Experiment gives SrTiO3 (Pm-3m) a volume of 11.91 Å³/atom (diffraction). At the DFT (r2SCAN) level, cubic SrTiO3 (space group Pm-3m) shows a volume of 12.0 Å³/atom.
According to DFT (PBE), rhombohedral MgZnO2 (space group R-3m) ((0001) plane strained biaxially by +1.5%) has an energy relative to the unstrained cell of 4.082 meV/atom and a mean in-plane stress, positive in tension of 4.810 GPa.
According to WC, cubic PtTiSi (space group F-43m) (remark: doubtful) has a density of states within about 0.2 eV of the Fermi level of 0.943 states/eV per atom and a spin polarisation near the Fermi level of 35.61 %.
At the rSCAN level, CsCl-type CoSi (space group Pm-3m) shows a net moment of 0.45 μB/atom.
At the DFT (PBE) level, orthorhombic Li3Ag3Sn2 (space group Pmm2) ((001) plane strained biaxially by -4.5%) shows a calculated band gap of 0.00 eV.
According to PET-OMAD-S (machine-learned potential), orthorhombic FeCoAs2 (space group Pmn21) ((001) plane strained biaxially by -2.4%) has an energy relative to the unstrained cell of 14.81 meV/atom and a mean in-plane stress, positive in tension of -7.850 GPa.
At the WC level, Ruddlesden-Popper Sr2ZrO4 (under uniaxial strain of -2.4% in the [001] direction) shows a volume of 15.1 Å³/atom.
According to PET-OMat-S (machine-learned potential), monoclinic Mg5Hg (space group P2/m) has a shear modulus (Hill average) of 15.44 GPa and a Young's modulus (Hill average) of 40.61 GPa.